When Rh2O3(II)-type In2O3 (shear strain of +2.25% between the [010] and [100] directions) is calculated with BLYP (remark: doubtful), the directional harmonic mean hole mass ⟨1/m_h*⟩⁻¹ is 2.503 m0.

When InGa2SbBi2 (P3m1) (-0.75% isotropic strain within the (0001) plane) is calculated with PBEsol, the electronic DOS in a window of about ±0.2 eV centered on the Fermi energy is 0.074 states/eV per atom, the elastic strain energy is 1.021 meV per atom and the ⟨σ_∥⟩ (tension positive) is -0.659 GPa.

We ran WC on a sheet of TaVNb2S8 (-2.4% biaxial strain in its plane) and found that its work function is 5.43 eV.

We ran LDA on Se (C2/m) and found that its V/N is 21.5 Å³ per atom. In experiments on Se (P21/c), the volume is 29.25 Å³/atom (150 K, diffraction).

When GeSiN2O (Cc) (+2% uniaxial deformation along [010], cell otherwise fixed) is calculated with HSE06@PBE, the calculated band gap is 5.30 eV.

We ran PBE+D3(BJ) on SiS2 (P4_2/nmc) and found that its compression modulus is 36 GPa.

We ran rSCAN on Hf2CrN3 (P-3m1) (+4.5% isotropic strain within the (0001) plane) and found that its net magnetic moment μ is 0.28 μB per atom.

When Cu3GaN (Pm-3m) (under 7.5 GPa pressure) is calculated with r²SCAN, the unit cell dimension a is 3.873 Å, the mass per unit volume is 7.841 g/cm3, the average nearest-neighbor distance is 2.097 Å, the shortest N nearest-neighbour distance is 1.937 Å, the distance from N to its farthest first-shell neighbor is 1.937 Å and the ΔV/V_0 is -4.863 %.

When CdI2-type MgI2 (-0.8% isotropic strain within the (0001) plane) is calculated with rVV10 (remark: without LO-TO splitting), the highest optical phonon frequency at Γ is 253 cm^-1.

We ran PBEsol on NbZrCN (P4/mmm) (under 4 GPa pressure) and found that its unit cell dimension a is 3.155 Å, its cell parameter along the c axis is 4.512 Å, its mass per unit volume is 7.771 g/cm3, its average nearest-neighbor distance is 2.231 Å, its shortest Zr nearest-neighbour distance is 2.231 Å and its distance from Zr to its farthest first-shell neighbor is 2.256 Å.

We ran optB88-vdW on Ta2Mo2SeTe7 (Pm) (remark: doubtful: it includes the strain energy of another functional's geometry) and found that its ΔH_f is -0.28 eV/atom.

We ran PBEsol on wurtzite AlN (P6_3mc) and found that its compression modulus is 202 GPa. As measured, AlN (P63mc) has a bulk modulus of 205 GPa.